DFT results

Within PET-OMat-S (machine-learned potential), rhombohedral BFO (R3c, No. 161) (remark: not the ground state) is found to have a V/N of 12.9 Å3/atom. As measured, it has a volume of 12.47 Å³/atom (295 K, diffraction). Within HSEsol, a sheet of ordered Sn0.5Ge0.5Se2 (biaxial strain ε∥ = +2.4%) is found to have a calculated smallest direct gap of 1.079 eV. cubic germanium monotelluride (Fm-3m, No. 225) was studied in LDA, where its V/N equals 25.0 Å3/atom. In experiments on it, the volume is 27.27 Å³/atom (diffraction). Within PBEsol, orthorhombic ordered Sn0.5Ge0.5ZrO4 (Pmm2, No. 25) is found to have an average electron effective mass of 0.29 mₑ. rhombohedral cadmium(II) chloride (R-3m, No. 166) (biaxially strained by -1.5% in the (0001) plane) was studied in HSE06, where its calculated smallest direct gap equals 4.802 eV. When unstrained CdCl2 (R-3m) is measured, the band gap is 6.4 eV (single crystal, near-normal-incidence reflectance). Within LDA, ZnGa2S4 (I-42m) is found to have a calculated VBM–CBM gap of 1.84 eV. Within LDA, Y2InN3 (C2/m) is found to have a harmonic mean of the directional hole effective masses of 0.486 mₑ. orthorhombic HfCrTiN3 (Imm2, No. 44) was studied in SevenNet-0 (machine-learned potential), where its shear modulus (VRH average) equals 84.35 GPa, its modulus of elasticity (Hill average) equals 228.5 GPa, its polycrystalline Poisson's ratio ν (Hill average) equals 0.354, its polycrystalline longitudinal sound velocity equals 6.559 km/s, its polycrystalline shear wave velocity equals 3.116 km/s and its θD from the mean sound velocity equals 481.1 K. Within Tersoff (force field), monoclinic ordered Ge0.2Si0.8 (C2/m, No. 12) (under uniaxial strain of +2% in the [010] direction) is found to have a ΔE vs. the undeformed cell of 3.636 meV atom⁻¹ and an applied uniaxial stress (σ > 0 for tension) of 2.851 GPa. Within non-SCC DFTB (tight binding), low quartz (silicon dioxide) (biaxially strained by +1% in the (0001) plane) (remark: without LO-TO splitting) is found to have a highest optical phonon frequency at Γ of 1183 cm⁻¹. When unstrained SiO2 (P3221) is measured, the highest zone-centre phonon is 1157 cm⁻¹ (1.5 K, infrared reflectivity fit). Within GLLB-SC, monoclinic B2NP (Cm, No. 8) is found to have an average electron effective mass of 0.52 mₑ. Within MACE-MPA-0 (machine-learned potential), cubic ordered Mg0.5Zn0.5In2O4 (F-43m, No. 216) is found to have a bulk modulus K of 130 GPa.